First-principles data

Formula & Space group & Case & Method & Remark & Result & measured \\
\hline
Nb₂C & No. 62 & +1.6% [010] uniaxial strain & WC & - & calculated band gap 0.00 eV & unstrained NbC0.5 (alloy, orthorhombic): band gap 0 eV (a metal, no gap) \\
WMoSe₄ & - & 2D sheet & HSE06 & doubtful: the k-points may have missed a band edge, or a crossing of bands & calculated smallest direct gap 0.494 eV & - \\
Li₂BiNbO₆ & No. 146 & -1.5% biaxial strain parallel to (0001) & PBE & - & calculated band gap 1.56 eV & - \\
beta-LiAl & Fd-3m & at 4 GPa & MS2 & - & density of states within about 0.2 eV of the Fermi level 0.089 states/eV per atom & - \\
Sr₂HfRuO₆ & No. 123 & 10 GPa & PBE & - & change in volume -5.193 % & - \\
W2MoN3 & P-6m2 & - & SevenNet-l3i5 (machine-learned potential) & - & elastic constant C44 69.74 GPa; Poisson's ratio (Hill average) 0.380; longitudinal speed of sound in a polycrystal 6.146 km/s; transverse speed of sound in a polycrystal 2.708 km/s; elastic Debye temperature 417.0 K & - \\
PtNiSn₂ & No. 164 & - & PBE & - & lowest optical phonon at the zone centre (negative if imaginary) 110.2 cm⁻¹ & - \\
SnO2 & P63mc & - & PBE+D3(BJ) & - & electron effective mass 0.25 m_e & SnO2 (rutile, P42/mnm): electron mass 0.24 m_e \\
alpha-quartz GeO₂ & - & - & PBEsol & - & bulk modulus 37 GPa & bulk modulus 42 GPa (single crystal, from measured single-crystal elastic constants) \\
CuBiTe₂ & No. 166 & 6 GPa & PBEsol & - & volume 23.7 Å³/atom & - \\
PdFeCoNi & No. 25 & - & r²SCAN & - & magnetic moment 1.47 μB/atom & Fe0.25Co0.25Ni0.25Pd0.25 (alloy, Fm-3m): saturation moment per atom 1.458 μB (50 K, isothermal magnetization curve) \\
NbWS3Te & P3m1 & -2% biaxial strain in the (0001) plane & rev-vdW-DF2 & - & calculated band gap 0.00 eV & - \\